First-principles data

Q: What does r²SCAN+rVV10 give for hexagonal KSnP [P6_3mc]?
A: The volume is 29.0 Å³ per atom.

Q: What does r2SCAN give for orthorhombic Hf3OsSi3 [Cmcm]?
A: The shear modulus of elasticity is 107 GPa and the Young's modulus E is 269 GPa.

Q: What does r2SCAN give for Rb2BaSc9Hf6N18 [P-31m]?
A: The formation energy ΔE_cp relative to the most competing phases is 30 meV per atom and the DOS(E_F) is 0.08 per eV per atom.

Q: What does r²SCAN+U+rVV10 give for a (001)-oriented monoclinic Na2Cu(SO4)2 surface [C2/m]?
A: The ionization potential is 7.54 eV.

Task: estimate the r2SCAN result for tetragonal MnPd2Zn [I4/mmm].
Answer: shear modulus of elasticity 62 GPa and Young's modulus E 164 GPa

Task: estimate the r²SCAN, against HSE06's band edges result for interstitial H in Sr4SnSe2S3 [R-3m].
Answer: defect donor level below the conduction band edge 1.20 eV, acceptor ionisation energy (E_A − E_V) 1.05 eV, depth ΔE of the deepest defect level from the closer of E_c and E_v 1.05 eV and formation energy of interstitial H⁺ with the Fermi level at the valence band maximum 0.77 eV

Q: What does r2SCAN give for a (101)-oriented tetragonal CuCd2MnS4 surface [I-42m]?
A: The specific surface energy is 0.59 J/m2.

Q: What does r2SCAN give for a (20-23)-oriented hexagonal YZrRe4 surface [P6_3mc]?
A: The specific surface energy is 2.80 J/m2.

Q: What does r2SCAN give for trigonal LaHgSn2P2 [P-3m1]?
A: The volume is 26.6 Å³ per atom.

Q: What does r²SCANh give for tetragonal LiZnAsS4 [I-4]?
A: The volume is 22.3 Å³ per atom.

Q: What does HSE06 give for LiMgCdAlS4 [Pc]?
A: The calculated E_gap is 4.03 eV.

Q: What does r²SCAN+rVV10 give for Ca2Th5N6Cl2F4 [R-3m]?
A: The volumetric mass density is 7.35 g/cm3, the formation energy ΔE_cp relative to the most competing phases is 75 meV per atom and the cohesive energy (E_coh) is 6.52 eV per atom.

Task: estimate the r²SCAN+rVV10 result for triclinic KMg3In5Te12 [P1].
Answer: volume 36.5 Å³ per atom

Task: estimate the r2SCAN result for tetragonal TaPd12Tl3 [P4/mmm].
Answer: shear modulus of elasticity 55 GPa and Young's modulus E 149 GPa

Task: estimate the r2SCAN result for orthorhombic IrSbS [Pmn2_1].
Answer: ion-clamped dielectric constant (r²SCAN) 14.14

Task: estimate the r2SCAN result for Cu12SbAs3 [R3c].
Answer: magnetization M 0.00 Bohr magnetons per atom

When SrO (Fm-3m) is measured, the volume is 14.99 Å³/atom (diffraction).
Task: estimate the r2SCAN result for SrO [R-3m].
Answer: volume 17.1 Å³ per atom

Q: What does r2SCAN give for the (111) surface of AcRhSi3 [Cmmm]?
A: The specific surface energy is 0.94 J/m2.

Task: estimate the HSE06 result for tetragonal Cu2CdSiSe4 [P-42m].
Answer: calculated smallest direct gap 1.46 eV

Task: estimate the HSE06 result for Mg15Zn4O19 [P63].
Answer: calculated E_gap 4.60 eV

Task: estimate the r2SCAN result for a (001)-oriented orthorhombic ordered Zr0.5Ti0.5Ge0.5Si1.5 surface [Pmma] (remark: on (001), next to Ge and Zr).
Answer: E_a(H2(g) dissociative adsorption, r2SCAN) 0.84 eV and r2SCAN transition-state energy for H2 dissociation 0.84 eV

Q: What does HSEsol give for monoclinic Cu3ZnInSnO6 [C2]?
A: The magnetization M is 0.00 Bohr magnetons per atom.

Task: estimate the r2SCAN result for the (0001) surface of Mg2Zr5Ta2N10 [R-3m].
Answer: work function Φ 5.06 eV

Task: estimate the r2SCAN result for a (010)-oriented orthorhombic La2Pt surface [Pnma].
Answer: specific surface energy 0.75 J/m2

Task: estimate the r²SCAN+rVV10 result for a (100)-oriented orthorhombic Ba3Ge2Se2 surface [Amm2].
Answer: specific surface energy 0.37 J/m2

Q: What does r2SCAN give for a neutral aluminum monovacancy (VAl) in orthorhombic Co2AlB2 [Cmmm] (Al-rich)?
A: The formation energy E_f is 2.12 eV.

Task: estimate the r²SCAN+rVV10 result for orthorhombic ordered BeSn0.5Si0.5As2 [P222_1].
Answer: shear modulus of elasticity 53 GPa and Young's modulus E 130 GPa

Task: estimate the r²SCAN+D4 result for monoclinic V2W3O14 [Cm].
Answer: magnetization M 0.00 Bohr magnetons per atom

Task: estimate the r²SCAN+rVV10 result for a (001)-oriented monoclinic K2Hf3Pd9As3P4 surface [P2_1/m].
Answer: work function Φ 3.86 eV

Task: estimate the r²SCAN+rVV10 result for tetragonal Pt2SnH2 [I4/mmm].
Answer: volumetric mass density 14.19 g/cm3, formation energy ΔE_cp relative to the most competing phases 377 meV per atom, cohesive energy (E_coh) 3.99 eV per atom and DOS(E_F) 0.29 per eV per atom

Q: What does HSE06 give for Rb2MgO2 [P42/mbc]?
A: The calculated E_gap is 2.61 eV.

Q: What does derived from HSE06, and from the study of doping limits (r²SCAN, against HSE06's band edges) give for monoclinic Na6Mg3Ge4Se12 [P2]?
A: The energy difference between the n-type and p-type doping limits is 0.39 eV.